Simulation summary

Crystal	Space group	System	Functional	Result	lab value
Na-Sr-Bi compound NaSrBi2	P4/mmm, tetragonal	-	r2SCAN+rVV10	K_0 36 GPa	-
Ge2Se3	P2_1/c, monoclinic	-	DD-RSH-CAM with spin-orbit coupling	theoretical DD-RSH-CAM minimum direct gap minus fundamental gap 0.00 eV	-
Nb-Cu-Sn compound Nb5CuSn3	P6_3/mcm, hexagonal	(11-20) slab	r2SCAN+rVV10	WF 4.41 eV	-
yttrium aluminum oxide Y4Al2O	I4/mmm, tetragonal	-	DFT-r2SCAN	K_0 71 GPa	-
Mo2SeS3	P63/mmc	(0001) surface, slab: large	the study of adsorption in HSE06+D4 (starting from r2SCAN+rVV10's structures)	HSE06-D4 adsorption energy of CO -0.13 eV	-
potassium samarium selenide KSmSe2	R-3m, rhombohedral	-	r2SCAN+rVV10	atomic volume 29.6 Å³/atom	-
sodium copper gallium oxide NaCu7Ga8O16	C2/m, monoclinic	-	r2SCANh	theoretical energy gap including spin-orbit interaction 2.22 eV; mass density 6.07 g/cm^3; decomposition energy (negative if stable) 31 meV/atom	-
La-Ir-Sn compound La2Ir2Sn	C2/c, monoclinic	-	r2SCAN+rVV10	atomic volume 23.4 Å³/atom	-
rubidium copper platinum selenide RbCuPtSe5	P2_1/m, monoclinic	-	r2SCAN+rVV10	formation energy from the elements -0.48 eV/atom	-
RbSbSe2	C2/c, monoclinic	-	r2SCANh	atomic volume 36.9 Å³/atom	-
lanthanum niobium oxide La6NbO12	R-3, rhombohedral	-	r2SCAN+rVV10	E_surf for the lowest-energy termination of the most easily formed face 0.59 J/m²	-
bixbyite In2O3	Ia-3	-	the study of doping limits (r2SCAN, against HSE06's band edges)	n-type Fermi-level pinning position below the conduction band edge -2.18 eV; Fermi-level limit for hole doping, measured upward from the top of the valence band 0.94 eV; minimum of the electron and hole doping limits -2.18 eV	-
Mn-Pd-Bi compound MnPd6Bi	Fm-3m, cubic	-	DFT-r2SCAN	mass density 11.62 g/cm^3; E_coh 4.06 eV/atom	-
As3GeInZn (130)	C222_1, orthorhombic	-	DFT-r2SCAN	E_vac − E_VBM 5.08 eV	-
YCu2O4	C2/c	(111) surface	DFT-r2SCAN	E_vac − E_VBM 4.79 eV	-
NbSb2SiTi4 (100)	I4/mcm, tetragonal	-	DFT-r2SCAN	F adsorption energy (r2SCAN) -3.051 eV	-
ZrFe3Si2	C2/m	(201) surface	DFT-r2SCAN	E_surf 2.01 J/m²	-
thallium strontium vanadium oxide TlSrVO4	P2_12_12_1, orthorhombic	-	DFT-r2SCAN	K_0 65 GPa	-
Fe-Co-Pt-Cu compound Fe2CoPt4Cu	P4mm, tetragonal	-	DFT-r2SCAN	formation energy from the elements -0.26 eV/atom	-
B20 GeRu	P2_13, cubic	start: r²SCAN	GW (G0W0 from r2SCAN)	theoretical bandgap 0.29 eV	band gap = 0.15 eV (B20 cubic, ceramic, electrical resistivity)
Li2SbF5	Cm	-	DFT-r2SCAN	net magnetic moment μ 0.00 μ_B/atom	-
potassium cerium manganese oxide K2CeMnO4	P2/c, monoclinic	-	r2SCAN+U	K_0 83 GPa	-
Lu2FeAl3	R-3m	(11-23) surface	DFT-r2SCAN	WF 3.76 eV	-
scandium manganese carbide Sc3MnC3	Cmcm, orthorhombic	-	DFT-r2SCAN	net magnetic moment μ 0.00 μ_B/atom	-